Computed values

Task: estimate the r²SCAN result for Rb2ZnBr4 in I4/mmm, No. 139.
Answer: calculated direct gap Eg,dir 3.131 eV

Q: What does GGA-PBEsol give for MgSnBi2 in I-42d, No. 122 (remark: metallic, and in good metals electrons carry most of the heat; the lattice part leaves out scattering by electrons, so may be too high)?
A: The lowest zone-center optical phonon frequency (negative if imaginary) is 16.46 cm-1, the κl,avg (300 K) is 0.770 W/(m K), the lattice thermal conductivity perpendicular to the c axis at 300 K is 0.793 W/(m K), the lattice thermal conductivity κL along c at 300 K is 0.722 W/(m K) and the mean phonon thermal conductivity κph at 300 K, excluding phonon-isotope scattering is 0.774 W/(m K).

Q: What does HSE12s give for Mg3SnS4 in P4/mmm, No. 123?
A: The calculated band gap Eg is 0.00 eV.

Q: What does r²SCAN give for TaVCN in P-3m1, No. 164?
A: The electronic DOS in a window of about ±0.2 eV centered on the Fermi energy is 0.653 states/eV per atom.

Task: estimate the BEEF-vdW result for MgZn3S2Se2 in R3m (-0.5% uniaxial strain along [0001]).
Answer: E_strained − E_unstrained 0.194 meV per atom and uniaxial stress (tension positive) -0.462 GPa

Task: estimate the HSE12s result for SrAg5Ga in I-4m2, No. 119.
Answer: electronic DOS in a window of about ±0.2 eV centered on the Fermi energy 0.292 states/eV per atom

Task: estimate the GGA-PBEsol result for CuAsSe in P-3m1, No. 164.
Answer: enthalpy of formation -0.05 eV per atom

Q: What does LAK give for rutile VO2 in P4_2/mnm, No. 136 (+2% uniaxial strain along [110])?
A: The net magnetic moment μ is 0.33 μB per atom.

Task: estimate the MACE-MPA-0 (machine-learned potential) result for Fe4Ni5 in I4/mmm, No. 139 (remark: without LO-TO splitting).
Answer: top zone-centre optical mode 253 cm-1

Measurements on K2UO4 (I4/mmm) find a volume of 17.62 Å³/atom (diffraction).
Task: estimate the r²SCAN-L result for K2UO4 in I4/mmm.
Answer: mean atomic volume 17.8 Å³/atom

Q: What does r²SCAN give for KNa2POS3 in Cm, No. 8 (at 0.5 GPa)?
A: The longest P–neighbour distance in the first coordination sphere is 1.531 Å and the relative volume variation is -1.996 %.

Q: What does GGA-PBEsol give for FeSb2 in Pnnm, No. 58?
A: The electronic DOS in a window of about ±0.2 eV centered on the Fermi energy is 0.502 states/eV per atom, the modulus of rigidity (Hill average) is 83.00 GPa, the E_Hill is 202.4 GPa, the isotropic Poisson ratio (VRH) is 0.219, the longitudinal wave velocity of the polycrystalline aggregate is 5.183 km/s and the shear sound speed (polycrystalline) is 3.109 km/s.